First-principles data

Q: What does PET-MAD-S 1.6 (machine-learned potential) give for tetragonal Zr₂Cu?
A: The volume is 19.3 Å³/atom.
Measurements on it find a volume of 19.33 Å³/atom (diffraction).

Task: estimate the DFT (r2SCAN) result for BaPd₂GeAs (I4/mmm) (remark: doubtful).
Answer: density of states within about 0.2 eV of the Fermi level 0.352 states/eV per atom

Q: What does hybrid DFT (HSE06) give for a Pt-on-Ru substitution in Nb₄VRu (P4/mmm) (1/4 substitution)?
A: The density of states within about 0.4 eV of the Fermi level is 0.714 states/eV per atom.

Task: estimate the hybrid DFT (HSE06) result for a (11-20)-oriented surface of η-Ti₃N₂ (film 8.9 angstroms in thickness).
Answer: work function 2.94 eV

Q: What does DFT-PBEsol give for a Na-on-Ba substitution in Ba₃GeO₅ (P-43m) (1/12 substitution)?
A: The substitution energy is 3.60 eV.

Q: What does DFT (r2SCAN) give for Fe₅Si (Cmmm) (remark: doubtful: it relaxed to a cell whose proportions differ from the given one's by over 8%)?
A: The calculated band gap is 0.00 eV.

Task: estimate the r2SCAN+rVV10+SOC result for a Bi-on-Sn substitution in Y₂SnTe₄ (P-1) (1/5 substitution) (remark: doubtful: it includes the strain energy of another functional's geometry).
Answer: substitution energy 0.63 eV

Q: What does HISS give for a (0001)-oriented surface of Fe₃Ni (R-3m) (film 4.0 angstroms in thickness)?
A: The density of states within about 0.2 eV of the Fermi level is 0.232 states/eV per atom, the spin polarisation near the Fermi level is -14.47 % and the largest spin moment on one atom is 3.306 μB.

Q: What does DFT-PBEsol give for BaMgAg₂In (I-4m2)?
A: The energy of formation is -0.28 eV/atom.

Q: What does PBEsol+D3(BJ) give for Rb2GeClIBr2 (Immm)?
A: The mean electron mass is 0.09 m_e.

Q: What does DFT (r2SCAN) give for a neutral O vacancy in Zr₆NO₂ (Pnnm) (36 atoms/cell)?
A: The density of states within about 0.4 eV of the Fermi level is 0.544 states/eV per atom.

Q: What does DFT (LDA) give for a (010)-oriented surface of Sc₃AsTe (P2₁/m) (film 3.9 angstroms in thickness)?
A: The work function is 3.49 eV.

Task: estimate the MACE-MPA-0+D3(BJ) (machine-learned potential) result for Ca₂AlGaAs₂O₂ (Cm).
Answer: transverse speed of sound in a polycrystal 3.061 km/s and elastic Debye temperature 384.5 K

Task: estimate the optB86b-vdW result for a neutral Ti vacancy (site 4 of 5) in Ti₅Al₁₁ (P4mm) (32-atom cell, Ti-rich growth conditions) (remark: doubtful: it includes the strain energy of another functional's geometry).
Answer: defect formation energy 1.90 eV

Q: What does hybrid DFT (HSE06) give for neutral antisite Si on the Ti sublattice (site 3 of 3) in HfTi₃Si₂C₆ (P3m1) (48-atom host supercell, chemical potentials taken from the elemental phases) (remark: doubtful: it includes the strain energy of another functional's geometry)?
A: The defect formation energy is 0.77 eV.

Q: What does DFT (r2SCAN) give for an I-on-Te substitution in V₂Te (P4/nmm) (1/8 substitution) (remark: doubtful: it includes the strain energy of another functional's geometry)?
A: The substitution energy is 0.78 eV.

Q: What does GAM give for Sn substituting for Co in Sr2CoNbO6 (Fm-3m) (1 in 4) (remark: doubtful: the cells may be in different spin or electronic states, so their differences needn't come from the stated change)?
A: The net spin moment of the cell is 11 μB.

Q: What does DFT (r2SCAN) give for ScGa2CrO6 (R3)?
A: The bulk modulus is 212 GPa.

Q: What does BEEF-vdW give for Al substituting for Zn in VMnRuZn (F-43m) (1 in 8) (remark: doubtful)?
A: The density of states within about 0.4 eV of the Fermi level is 0.726 states/eV per atom, the spin polarisation near the Fermi level is -63.10 %, the net spin moment of the cell is 14.66 μB and the largest spin moment on one atom is 2.529 μB.

Q: What does hybrid DFT (HSE06) give for a neutral B vacancy in NaSr₃Be₃B₃O₉F₄ (R3m) (46-atom host supercell, chemical potentials taken from the elemental phases) (remark: doubtful: this method may have relaxed the cell to another structure than the given one)?
A: The defect formation energy is 9.88 eV.

Task: estimate the DFT (r2SCAN) result for a (100)-oriented surface of Hf₈Sn (I4/mmm) (film 4.7 angstroms in thickness) (remark: doubtful).
Answer: density of states within about 0.2 eV of the Fermi level 1.004 states/eV per atom

Q: What does DFT-PBEsol give for Cl substituting for F (site 2 of 6) in Ba2TiOF6 (Cc) (1 in 24)?
A: The substitution energy is 2.63 eV.

Q: What does PBEsol+U give for the (110) surface of GdPdBi (F-43m) (11.8 Å film)?
A: The density of states within about 0.2 eV of the Fermi level is 0.179 states/eV per atom, the spin polarisation near the Fermi level is 23.42 % and the largest spin moment on one atom is 6.929 μB.

Task: estimate the r2SCAN+SOC result for a neutral La vacancy (next to 2 Ge and 1 In) in La₄InGe (P2₁/m) (24-atom host supercell, chemical potentials taken from the elemental phases) (remark: doubtful: it includes the strain energy of another functional's geometry).
Answer: defect formation energy 0.67 eV

Q: What does DFT (r2SCAN) give for KNa2 (P63/mmc)?
A: The volume is 49.3 Å³/atom.
Experiment gives it a volume of 49.76 Å³/atom (diffraction).

Task: estimate the hybrid DFT (HSE06) result for a (100)-oriented surface of K₂PtH₄ (P4₂/mnm) (film 8.3 angstroms in thickness).
Answer: distance between the film's outermost nuclei 7.683 Å and shortest distance between two atoms 1.640 Å

Q: What does DFT (r2SCAN) give for PdNi₄Cu₃ (P2/c)?
A: The density of states within about 0.4 eV of the Fermi level is 0.868 states/eV per atom and the largest spin moment on one atom is 0.718 μB.

Task: estimate the hybrid DFT (HSE06) result for Pb₂CdS₃ (Immm) (remark: doubtful).
Answer: mean electron mass 0.21 m_e

Task: estimate the DFT (r2SCAN) result for a neutral O vacancy in Zr4C2NO (R-3m) (32-atom cell).
Answer: mean outward shift of the defect site's first shell of neighbours 0.000 Å and largest shift of a host atom 0.036 Å

Q: What does PET-OMat-S (machine-learned potential) give for IrRhGa₈Al₂ (I422)?
A: The shear modulus (Hill average) is 45.30 GPa, the Young's modulus (Hill average) is 117.1 GPa, the highest zone-centre vibration of the computed cell is 416.1 cm⁻¹, the energy of mixing from IrGa4Al and RhGa4Al in the I4/mcm structure is 0.257 meV/atom, the Poisson's ratio (Hill average) is 0.292 and the longitudinal speed of sound in a polycrystal is 4.570 km/s.

Task: estimate the hybrid DFT (HSE06) result for NaCaCoH₆ (F-43m).
Answer: volume 9.4 Å³/atom

Task: estimate the DFT (r2SCAN) result for a (110)-oriented surface of Mg₂Sc₃Ni₂ (Cmmm) (film 10.8 angstroms in thickness) (remark: doubtful).
Answer: surface energy 1.41 J/m2